First-principles data

When ordered AlSb<sub>0.5</sub>P<sub>0.5</sub> (No. 160) is calculated with PBEsol, the volume is 25 Å³ per atom.

We ran PBEsol on HoBi (Fm-3m) and found that its volume is 31 Å³ per atom. Experiment gives it a volume of 30.20 Å³/atom (diffraction).

When xenotime YPO4 (I41/amd) is calculated with SevenNet-l3i5 (machine-learned potential), the volume is 12 Å³ per atom. As measured, YPO4 (I41/amd) has a volume of 11.94 Å³/atom (diffraction).

We ran LDA on ordered In<sub>0.8</sub>Al<sub>0.2</sub>P<sub>0.6</sub>Sb<sub>0.3</sub>As<sub>0.1</sub> (No. 6) and found that its volume is 27 Å³ per atom.

When K4PbI6 (Pbam) is calculated with PET-OMat-S+D3(BJ) (machine-learned potential), the volume is 40 Å³ per atom.

When SrZrTe6 (Amm2) is calculated with PBE+D3(BJ), the volume is 29 Å³ per atom.

When InVO<sub>4</sub> (No. 88) is calculated with PBEsol, the volume is 11 Å³ per atom. As measured, InVO4 (Cmcm) has a volume of 13.53 Å³/atom (diffraction).

When Ge<sub>2</sub>NPO (No. 9) is calculated with MACE-MPA-0 (machine-learned potential), the volume is 17 Å³ per atom.

When ZnCd<sub>2</sub>Hg<sub>3</sub>Te<sub>6</sub> (No. 1) is calculated with Stillinger-Weber (force field), the volume is 33 Å³ per atom.

When Ga<sub>2</sub>Al<sub>4</sub>P<sub>2</sub>Sb<sub>3</sub>As (No. 1) is calculated with r2SCAN, the volume is 25 Å³ per atom.

When Ga4B2Sb3P3 (P1) is calculated with PET-MAD-S 1.6 (machine-learned potential), the volume is 20 Å³ per atom.

We ran rev-vdW-DF2 on HfNbTe<sub>4</sub> (No. 10) and found that its volume is 28 Å³ per atom.

We ran PBEsol on TiVSi4 (F222) and found that its volume is 13 Å³ per atom.

We ran PBE on MnCoFe<sub>4</sub>O<sub>8</sub> (No. 216) and found that its volume is 10 Å³ per atom.

When M'-YTaO4 (P2/c) is calculated with PBEsol, the volume is 12 Å³ per atom. Measurements on it find a volume of 12.25 Å³/atom (diffraction).

When B1 GeC is calculated with r2SCAN, the volume is 10 Å³ per atom.